{"compound": "Hf8S11ClSe4", "space_group": "P3m1", "method": "r2SCAN+D3(BJ)", "lattice parameter along the a axis [Å]": 7.297, "lattice constant c [Å]": 11.97}
{"compound": "CdI2-type HfS2", "system": "freestanding sheet, 4-layer-thick film", "method": "PBE0@PBE", "IP [eV]": 7.20}
{"compound": "TaTeF2", "space_group": "P4/mmm", "system": "neutral Ta monovacancy, simulation box of 32 atoms", "method": "DFT-r2SCAN", "DOS near EF (about ±0.4 eV) [states/eV per atom]": 0.435}
{"compound": "ZnSiN2", "space_group": "R3m", "system": "O dopant on a N site (next to 1 Si), site fraction 1/14", "method": "MACE-MPA-0 (machine-learned potential)", "ΔE_sub [eV]": -2.71}
{"compound": "Ni2TlS2", "space_group": "I4/mmm", "method": "DFT-r2SCAN", "cell volume per atom [Å³ per atom]": 18.2, "experimental value": "volume = 18.36 Å³/atom (diffraction)"}
{"compound": "Hf2Zr2C3N", "space_group": "R-3m", "system": "Bi dopant on a Hf site, site fraction 1/8", "method": "DFT-r2SCAN", "ΔE_sub [eV]": 7.19}
{"compound": "Sb2SeTe2", "system": "As dopant on a Te site (6-fold site) in a sheet, 25% As-doped", "method": "DFT-r2SCAN", "remark": "doubtful", "workfunction [eV]": 5.45}
{"compound": "AuFeTe2(10-10) surface", "space_group": "P-3m1", "system": "10.7 Å thick", "method": "PET-OMat-S (machine-learned potential)", "γ_surf [J m-2]": 0.27}
{"compound": "GeSiO4", "space_group": "I-4", "system": "B dopant on a Si site, site fraction 1/5", "method": "DFT (LDA)", "net spin magnetisation per cell [μB]": 1, "maximum site-projected spin moment [μB]": 0.142}
{"compound": "Ni3Sn4", "space_group": "C2/m", "method": "DFT (LDA)", "enthalpy of formation [eV atom⁻¹]": -0.21, "experimental value": "formation enthalpy = -168 kJ/mol, or -0.249 eV per atom"}
{"compound": "MoSn2", "space_group": "P6222", "system": "(0001) surface, 12.3 Å film", "method": "optB88-vdW", "workfunction [eV]": 4.43}
{"compound": "Cd3HgCl5Br3", "space_group": "Cm", "system": "sheet, 1 layer", "method": "HSE06@PBE", "IP [eV]": 8.19}
{"compound": "CoCuSi2", "space_group": "Pmc2_1", "system": "Ni dopant on a Co site, site fraction 1/8", "method": "DFT-PBEsol", "lattice parameter along the a axis [Å]": 3.380, "cell length b [Å]": 5.611, "lattice constant c [Å]": 5.140, "⟨dNN⟩ (dopant site, 6-fold coordination) [Å]": 2.331, "ΔV_atom/V_atom [%]": 0.284}
{"compound": "Sc2MnS3", "space_group": "Immm", "method": "PET-OMat-S (machine-learned potential)", "remark": "not the ground state", "vt (polycrystal) [km/s]": 3.220, "Debye temperature ΘD from the average sound velocity [K]": 414.1}
{"compound": "Mo2S3Se", "space_group": "P2_1/m", "method": "PET-MAD-S 1.6+D3(BJ) (machine-learned potential)", "cell volume per atom [Å³ per atom]": 18.6}
{"compound": "Al4C2Si(11-20) surface", "space_group": "R-3m", "system": "8.9 Å thick", "method": "DFT-r2SCAN", "DOS near EF (about ±0.2 eV) [states/eV per atom]": 0.053}